First-principles data

## Ga5Al3As8 in P-4m2
HSE06 results
calculated widest gap near the Fermi level: 1.860 eV
calculated gap between filled and empty levels: 1.860 eV

## LiH3N3C3O3Cl in R3m, bromine on the chlorine site, substituted fraction x = 1/4
optB88-vdW results
calculated widest gap near the Fermi level: 4.451 eV
calculated gap between filled and empty levels: 4.451 eV

## ferroelectric lithium tantalate, gallium on the lithium site, substituted fraction x = 1/8
HSEsol results
remark: doubtful: the moment doesn't fit the electron count, so bands are partly filled on this k-mesh
calculated widest gap near the Fermi level: 4.947 eV
calculated gap between filled and empty levels: 0.000 eV
net spin moment of the cell: 0.750 μB
largest spin moment on one atom: 0.116 μB
experiment: undoped LiTaO3 (R3c): band gap = 4.71 eV (UV absorption edge)

## Cs6Fe2O5 in Cm
HISS results
calculated widest gap near the Fermi level: 3.362 eV
calculated gap between filled and empty levels: 3.362 eV
largest spin moment on one atom: 3.390 μB

## MgTiTa2O8 in C2
r2SCAN+D3(BJ) results
calculated widest gap near the Fermi level: 3.435 eV
calculated gap between filled and empty levels: 3.435 eV

## zinc-blende ZnSe, carbon on the zinc site, substituted fraction x = 1/16
HSE06 results
calculated widest gap near the Fermi level: 1.906 eV
calculated gap between filled and empty levels: 1.906 eV
experiment: undoped ZnSe (F-43m): band gap = 2.7 eV (bulk)

## scandium sesquisulfide in Fddd, sodium on the scandium site (site 1 of 2), substituted fraction x = 1/16
HSE06 results
remark: doubtful: the moment doesn't fit the electron count, so bands are partly filled on this k-mesh
calculated widest gap near the Fermi level: 1.816 eV
calculated gap between filled and empty levels: 0.000 eV
net spin moment of the cell: 1 μB
largest spin moment on one atom: 0.066 μB
experiment: undoped Sc2S3 (Fddd): band gap = 2.78 eV

## skippenite (Bi2Se2Te) in R-3m
DD-r2SCANH results
calculated widest gap near the Fermi level: 1.205 eV
calculated gap between filled and empty levels: 1.205 eV
experiment: Bi2Se2Te (alloy, R-3m): band gap = 0.25 eV (ARPES at 10-80 K)

## GeSi2 in Amm2, Bi substituting for Ge (next to 1 Ge and 3 Si), 1 in 12
HSE06 results
calculated widest gap near the Fermi level: 0.757 eV
calculated gap between filled and empty levels: 0.000 eV

## HZO in I41md
vdW-DF3-opt1 results
calculated widest gap near the Fermi level: 4.251 eV
calculated gap between filled and empty levels: 4.251 eV

## calcium metagermanate perovskite in Pnma, lead on the germanium site, substituted fraction x = 1/8
PBEsol results
calculated widest gap near the Fermi level: 1.974 eV
calculated gap between filled and empty levels: 1.974 eV

## La3MnGaSe7 in P63
HSE03 results
remark: not the ground state
calculated widest gap near the Fermi level: 2.161 eV
calculated gap between filled and empty levels: 2.161 eV
largest spin moment on one atom: 4.513 μB

## BeCdHgTe3 in Cm, neutral interstitial hydrogen, 36-atom host supercell
HSE06 results
calculated widest gap near the Fermi level: 1.202 eV
calculated gap between filled and empty levels: 0.000 eV

## Cs2GeP2 in Ibam, antimony on the germanium site, substituted fraction x = 1/6
DD-r2SCANH results
remark: doubtful
calculated widest gap near the Fermi level: 1.131 eV

## Ba2SiSe4 in P21/m, rubidium on the barium site (11-fold site), x_Rb = 6.25%
HSE06 results
calculated widest gap near the Fermi level: 3.090 eV
calculated gap between filled and empty levels: 0.000 eV

## YSc4N5 in C2/m, neutral antisite yttrium on the scandium sublattice (site 2 of 2), 30-atom host supercell
r2SCAN results
calculated widest gap near the Fermi level: 0.393 eV
calculated gap between filled and empty levels: 0.393 eV

## SrZnC2O6 in R-3, S substituting for O, 16.7% S
GW (G₀W₀@PBEsol) results
calculated widest gap near the Fermi level: 5.298 eV
calculated gap between filled and empty levels: 5.298 eV

## W2MoSe2Te4 in P3m1
BEEF-vdW results
calculated widest gap near the Fermi level: 0.425 eV
calculated gap between filled and empty levels: 0.425 eV

## K2Mg3SiP4 in C2, silver on the magnesium site (site 1 of 3), substituted fraction x = 1/9
HSE06 results
calculated widest gap near the Fermi level: 1.706 eV
calculated gap between filled and empty levels: 0.000 eV

## ZnCr2SnO6 in R3, neutral O vacancy (site 1 of 2), 40-atom cell
HSE06 results
calculated widest gap near the Fermi level: 2.234 eV
calculated gap between filled and empty levels: 2.234 eV
net spin moment of the cell: 24 μB
largest spin moment on one atom: 2.648 μB

## CaB2H8 in P42/m
LDA results
calculated widest gap near the Fermi level: 4.723 eV
calculated gap between filled and empty levels: 4.723 eV

## HgZn2SSe2 in Cm, antimony on the selenium site (next to 2 Hg and 2 Zn), substituted fraction x = 1/12
HSEsol results
remark: doubtful: a missing or small moment may come from starting with too little spin, or none
calculated widest gap near the Fermi level: 0.613 eV
net spin moment of the cell: 0.000 μB
largest spin moment on one atom: 0.000 μB

## MgPbSe2 in C2/m, phosphorus on the selenium site (next to 3 Mg and 3 Pb), substituted fraction x = 1/16
HSE06 results
calculated widest gap near the Fermi level: 1.039 eV
calculated gap between filled and empty levels: 0.000 eV

## CsBiNb2O7 in Pmc21, fluorine on the oxygen site (site 4 of 4), substituted fraction x = 1/28
r2SCAN results
remark: doubtful: the moment doesn't fit the electron count, so bands are partly filled on this k-mesh
calculated widest gap near the Fermi level: 2.910 eV
calculated gap between filled and empty levels: 0.000 eV